Calculated properties

* CuIn5Se4S4 (space group F-43m): r2SCAN meta-GGA volume 24 Å³/atom
* BaNi₂As₂O₈ (space group R3̄, #148): r2SCAN meta-GGA volume 13 Å³/atom; vs experiment: volume 12.82 Å³/atom (diffraction)
* Ag16Cd7RuSi8O32 (space group P1): r2SCAN meta-GGA volume 14 Å³/atom
* ferberite (WFeO₄) (space group P2/c, #13): r2SCAN+U volume 11 Å³/atom; vs experiment: volume 11.25 Å³/atom (diffraction)
* SrSn3Se4 (space group R-3m): r2SCAN+rVV10 volume 28 Å³/atom
* AgCsTeS₃ (space group P2₁3, #198): r2SCAN+rVV10 volume 33 Å³/atom
* Ba2W2N5 (space group P21/c): r2SCAN meta-GGA volume 19 Å³/atom
* Ta₃Zr₂Si₄ (space group P2₁/c, #14): r2SCAN meta-GGA volume 16 Å³/atom
* MnZrB₂O₆ (space group R3̄, #148): r2SCAN+U volume 10 Å³/atom
* Gd2FeSbO7 (space group Imma): r2SCAN+U volume 12 Å³/atom
* NaMnAs (space group P4/nmm): r2SCAN meta-GGA volume 20 Å³/atom; vs experiment: volume 20.87 Å³/atom (diffraction)
* ErSb₂₄As₇S₄₈ (space group Cm, #8): r2SCAN+rVV10 volume 24 Å³/atom
* Hg₂Ti₅C₃ (space group R3̄m, #166): DFT (PBEsol) volume 13 Å³/atom
* HgCd2S3 (space group Cc): HSE06+D3 volume 25 Å³/atom
* ZrNa₂N₂ (space group P3̄m1, #164): r2SCAN meta-GGA volume 17 Å³/atom
* Ge3As2P (space group C2/m): r2SCAN+rVV10 volume 23 Å³/atom
* TaN (space group P6₃/mmc, #194): r2SCAN meta-GGA volume 11 Å³/atom; vs experiment: TaN (P6/mmm): volume 11.28 Å³/atom (diffraction)
* MnTaSi (space group Ima2, #46), no spin: r2SCAN meta-GGA volume 13 Å³/atom
* PrIr2Si (space group I41/amd): r2SCAN meta-GGA volume 19 Å³/atom
* L21 AlTaNi₂: r2SCAN meta-GGA volume 13 Å³/atom
* OsSn₂Pt₃Te₆ (space group P3̄m1, #164): r2SCAN+rVV10 volume 25 Å³/atom
* ordered Zr₀.₂₅Ti₀.₇₅N (space group Cmmm, #65): r2SCAN+rVV10 volume 10 Å³/atom
* Y2Ru2Ga (space group Immm): r2SCAN meta-GGA volume 20 Å³/atom
* Sn₄CaTe₅ (space group I4/mmm, #139): optB86b-vdW volume 32 Å³/atom